Computed values

| crystal | symmetry | case | functional | remark | result | measured |
|---|---|---|---|---|---|---|
| HgGeSbBi | R3m, no. 160 | - | PET-OMAD-S (machine-learned potential) | without LO-TO splitting | top zone-centre optical mode 189 cm^-1 | - |
| hedenbergite (CaFeSi2O6) | - | ε_[001] = -2.25%, uniaxial | PET-OMat-S (machine-learned potential) | - | strain energy Es 2.352 meV/atom; uniaxial stress σ (positive in tension) -2.791 GPa | - |
| RuCuAl2 | Cmme, no. 67 | - | vdW-DF-C09 | - | DOS near EF (about ±0.2 eV) 0.482 states/eV per atom | - |
| ScTaO4 | I-4m2, no. 119 | - | DFT-LDA | - | bulk modulus K 188 GPa | - |
| NaFe5F12 | Cmmm | - | PBE+U | - | largest local spin magnetic moment μ_spin 4.140 μB | - |
| AlN | Fm-3m | +1% biaxial strain in the (111) plane | DFT (PBE) | - | strain energy Es 3.575 meV/atom; average in-plane stress (σxx + σyy)/2 (tensile > 0) 6.671 GPa | - |
| TlO4Cl | F-43m | +1.5% biaxial strain in the (110) plane | SevenNet-l3i5 (machine-learned potential) | - | atomic volume 19.9 Å³/atom | unstrained TlO4Cl (F-43m): volume = 18.36 Å³/atom (diffraction) |
| Hf4WSi5 | R-3m, no. 166 | at a pressure of 3 GPa | DFT (PBEsol) | - | computed energy band gap 0.00 eV | - |
| TiMoCN | P3m1 | -3.6% biaxial strain in the (10-10) plane | DFT (PBEsol) | - | atomic volume 9.5 Å³/atom | - |
| Hf3CrC2N2 | P4mm, no. 99 | - | PET-OMat-S (machine-learned potential) | - | atomic volume 11.6 Å³/atom | - |
| C3Si | P-4m2 | +1% biaxial strain in the (001) plane | Tersoff (force field) | - | atomic volume 8.9 Å³/atom | - |
| Al3P2As | Pmm2, no. 25 | [001]–[100] shear strain: +1.2% | DFT (PBE) | - | electron band mass 0.31 m₀ | - |
| AgSn2 | Fm-3m, no. 225 | - | DFT (PBEsol) | - | atomic volume 24.8 Å³/atom | - |
| Pb3Zn3Sb2WO14 | P321, no. 150 | - | CHGNet 0.3.0 (machine-learned potential) | - | atomic volume 15.7 Å³/atom | - |
| NaLaAsI | P4/mmm, no. 123 | - | DFT (PBE) | doubtful: the gap is so narrow that the bands may be inverted | hole eff. mass (directional harmonic avg.) 0.185 m₀ | - |
| Al4P3Sb | Amm2, no. 38 | - | SevenNet-l3i5 (machine-learned potential) | - | bulk modulus K 66 GPa | - |